Simulation summary

r²SCAN predicts that CsRb2ReO4 (I-4) (+1.6% biaxial strain in the (001) plane) has a lattice parameter a of 6.645 angstrom, a cell parameter along the c axis of 8.053 angstrom, a crystal density of 5.175 g cm⁻³, a nearest-neighbor distance averaged over all atoms of 2.235 angstrom, a shortest Re nearest-neighbour distance of 1.822 angstrom and a distance from rhenium to the furthest atom in its first coordination sphere of 1.822 angstrom.

r²SCAN predicts that Ru4La4Si3Ge (I4mm) (under an applied pressure of 1 GPa) has a lattice parameter a of 6.023 angstrom, a cell parameter along the c axis of 14.18 angstrom, a crystal density of 7.208 g cm⁻³, a nearest-neighbor distance averaged over all atoms of 2.648 angstrom, a shortest La nearest-neighbour distance of 3.069 angstrom and a distance from lanthanum to the furthest atom in its first coordination sphere of 3.691 angstrom.

r²SCAN predicts that Zn2Au2La (Fmmm) has a lattice parameter a of 5.895 angstrom, a b lattice parameter of 5.898 angstrom, a cell parameter along the c axis of 12.00 angstrom, a crystal density of 10.56 g cm⁻³, a nearest-neighbor distance averaged over all atoms of 2.753 angstrom and an average distance between Zn and its 8 nearest neighbours of 2.787 angstrom.

r²SCAN gives GaAu2MgCa (F222) a lattice parameter a of 5.869 angstrom, a b lattice parameter of 5.867 angstrom, a cell parameter along the c axis of 12.24 angstrom, a crystal density of 8.319 g cm⁻³, a nearest-neighbor distance averaged over all atoms of 2.788 angstrom and an average distance between Ga and its 8 nearest neighbours of 2.804 angstrom.

r2SCAN+D3(BJ) predicts that PtSnS2Te2 (P3m1) has a lattice parameter a of 3.834 angstrom, a cell parameter along the c axis of 11.91 angstrom, a crystal density of 6.933 g cm⁻³, a nearest-neighbor distance averaged over all atoms of 2.641 angstrom, a shortest Te nearest-neighbour distance of 2.657 angstrom and a distance from tellurium to the furthest atom in its first coordination sphere of 2.663 angstrom.

r²SCAN predicts that CuPd (R-3m) has a lattice parameter a of 4.214 angstrom, a cell parameter along the c axis of 5.160 angstrom, a crystal density of 10.67 g cm⁻³, a nearest-neighbor distance averaged over all atoms of 2.580 angstrom and an average distance between Cu and its 8 nearest neighbours of 2.580 angstrom.

r2SCAN+rVV10 predicts that NiC2N2S2 (C2/m) has a lattice parameter a of 10.40 angstrom, a b lattice parameter of 3.609 angstrom, a cell parameter along the c axis of 6.061 angstrom, a crystal density of 2.651 g cm⁻³, a nearest-neighbor distance averaged over all atoms of 1.413 angstrom and a lattice angle β of the conventional cell of 105.6 °. In experiments on it, a = 10.507, b = 3.619, c = 6.163 Å (1.5 K, neutron powder diffraction, on the paper's own axes).

HSE06 predicts that Cd6SeS3Te2 (C2) has a lattice parameter a of 6.170 angstrom, a b lattice parameter of 18.35 angstrom, a cell parameter along the c axis of 6.169 angstrom, a crystal density of 5.253 g cm⁻³, a nearest-neighbor distance averaged over all atoms of 2.620 angstrom and a lattice angle β of the conventional cell of 90.01 °.

r²SCAN gives Be2Sn2P3As (C2) (+2.4% biaxial strain in the (001) plane) a lattice parameter a of 12.53 angstrom, a b lattice parameter of 5.590 angstrom, a cell parameter along the c axis of 5.397 angstrom, a crystal density of 4.160 g cm⁻³, a nearest-neighbor distance averaged over all atoms of 2.309 angstrom and a shortest As nearest-neighbour distance of 2.294 angstrom.

r²SCAN gives TaNa2RbSe4 (I-42m) a lattice parameter a of 7.555 angstrom, a cell parameter along the c axis of 8.938 angstrom, a crystal density of 4.090 g cm⁻³, a nearest-neighbor distance averaged over all atoms of 2.678 angstrom, a shortest Na nearest-neighbour distance of 2.894 angstrom and a distance from sodium to the furthest atom in its first coordination sphere of 2.894 angstrom.

r2SCAN+D3(BJ) predicts that GaInS2 (R3m) (uniaxially strained by -0.5% along [0001]) has a lattice parameter a of 3.721 angstrom, a cell parameter along the c axis of 47.58 angstrom, a crystal density of 4.342 g cm⁻³, a nearest-neighbor distance averaged over all atoms of 2.428 angstrom, a shortest Ga nearest-neighbour distance of 2.369 angstrom and a distance from gallium to the furthest atom in its first coordination sphere of 2.438 angstrom.

r2SCAN+rVV10 gives TlF (P4/nmm) a lattice parameter a of 3.643 angstrom, a cell parameter along the c axis of 6.131 angstrom, a crystal density of 9.120 g cm⁻³, a nearest-neighbor distance averaged over all atoms of 2.421 angstrom and an average distance between Tl and its 5 nearest neighbours of 2.636 angstrom. In the lab, it shows a = 3.783, c = 6.123 Å (diffraction). In the lab, TlF (Pbcm) shows a density of 8.23 g/cm³ (277 K).

r²SCAN predicts that B4AlSb3As2 (Imm2) (uniaxially strained by +2.25% along [001]) has a lattice parameter a of 3.654 angstrom, a b lattice parameter of 18.86 angstrom, a cell parameter along the c axis of 5.318 angstrom, a crystal density of 5.305 g cm⁻³, a nearest-neighbor distance averaged over all atoms of 2.212 angstrom and a shortest As nearest-neighbour distance of 2.103 angstrom.

r²SCAN gives CdRb2F2Cl2 (I4/mmm) (under an applied pressure of 4.5 GPa) a lattice parameter a of 4.446 angstrom, a cell parameter along the c axis of 15.07 angstrom, a crystal density of 4.375 g cm⁻³, a nearest-neighbor distance averaged over all atoms of 2.512 angstrom, a shortest Cd nearest-neighbour distance of 2.223 angstrom and a distance from cadmium to the furthest atom in its first coordination sphere of 2.533 angstrom.

PBEsol gives PdBaSb2 (Cmcm) a lattice parameter a of 4.861 angstrom, a b lattice parameter of 18.45 angstrom, a cell parameter along the c axis of 4.889 angstrom, a crystal density of 7.381 g cm⁻³ and a nearest-neighbor distance averaged over all atoms of 2.891 angstrom. Measurements on it find a = 4.877, b = 18.583, c = 4.889 Å (X-ray diffraction, on the paper's own axes).

r²SCAN predicts that RuGe2 (C2/m) (under an applied pressure of 5 GPa) has a lattice parameter a of 8.930 angstrom, a b lattice parameter of 3.053 angstrom, a cell parameter along the c axis of 7.607 angstrom, a crystal density of 9.024 g cm⁻³, a nearest-neighbor distance averaged over all atoms of 2.467 angstrom and a shortest Ru nearest-neighbour distance of 2.473 angstrom.

r²SCAN gives BaSiP2O8 (C2/m) a lattice parameter a of 7.903 angstrom, a b lattice parameter of 4.974 angstrom, a cell parameter along the c axis of 7.658 angstrom, a crystal density of 3.933 g cm⁻³, a nearest-neighbor distance averaged over all atoms of 1.650 angstrom and a lattice angle β of the conventional cell of 94.72 °.

r²SCAN gives Ga2Se2Te (I41md) (uniaxially strained by +1% along [001]) a lattice parameter a of 7.331 angstrom, a cell parameter along the c axis of 10.93 angstrom, a crystal density of 4.805 g cm⁻³, a nearest-neighbor distance averaged over all atoms of 2.458 angstrom, a shortest Se nearest-neighbour distance of 2.430 angstrom and a distance from selenium to the furthest atom in its first coordination sphere of 2.476 angstrom. When unstrained Ga2Se2Te (I41md) is measured, a = 7.261, c = 10.72 Å (diffraction).

r2SCAN+D3(BJ) gives InTe (Cm) a lattice parameter a of 7.481 angstrom, a b lattice parameter of 4.319 angstrom, a cell parameter along the c axis of 9.241 angstrom, a crystal density of 5.601 g cm⁻³, a nearest-neighbor distance averaged over all atoms of 2.813 angstrom and an average distance between Te and its 3 nearest neighbours of 2.846 angstrom. When InTe (I4/mcm) is measured, the density is 6.29 g/cm³ (298 K).

r²SCAN gives BiCsN (C2/m) a lattice parameter a of 9.467 angstrom, a b lattice parameter of 5.487 angstrom, a cell parameter along the c axis of 9.155 angstrom, a crystal density of 5.196 g cm⁻³, a nearest-neighbor distance averaged over all atoms of 2.524 angstrom and a lattice angle β of the conventional cell of 106.9 °.

r²SCAN predicts that Ta3LiO8 (C2/c) has a lattice parameter a of 9.429 angstrom, a b lattice parameter of 11.56 angstrom, a cell parameter along the c axis of 5.045 angstrom, a crystal density of 8.185 g cm⁻³, a nearest-neighbor distance averaged over all atoms of 1.920 angstrom and a lattice angle β of the conventional cell of 90.94 °. In experiments on it, a = 9.41, b = 11.521, c = 5.051 Å (neutron powder diffraction, on the paper's own axes).

r²SCAN predicts that 4H-ZnS (P63mc) has a lattice parameter a of 3.808 angstrom, a cell parameter along the c axis of 12.46 angstrom, a crystal density of 4.136 g cm⁻³, a nearest-neighbor distance averaged over all atoms of 2.333 angstrom, a shortest S nearest-neighbour distance of 2.332 angstrom and a distance from sulfur to the furthest atom in its first coordination sphere of 2.338 angstrom. When it is measured, a = 3.82, c = 12.48 Å (4H). When ZnS (phase not stated) is measured, the density is 4.079 g/cm³ (300 K).

r²SCAN predicts that AlSiP (P3m1) has a lattice parameter a of 3.860 angstrom, a cell parameter along the c axis of 9.520 angstrom, a crystal density of 2.326 g cm⁻³, a nearest-neighbor distance averaged over all atoms of 2.335 angstrom, a shortest Si nearest-neighbour distance of 2.288 angstrom and a distance from silicon to the furthest atom in its first coordination sphere of 2.474 angstrom.

r²SCAN gives Ga4InN2As3 (R3m) (under an applied pressure of 6 GPa) a lattice parameter a of 3.655 angstrom, a cell parameter along the c axis of 46.12 angstrom, a crystal density of 6.036 g cm⁻³, a nearest-neighbor distance averaged over all atoms of 2.183 angstrom, a shortest As nearest-neighbour distance of 2.312 angstrom and a distance from arsenic to the furthest atom in its first coordination sphere of 2.504 angstrom.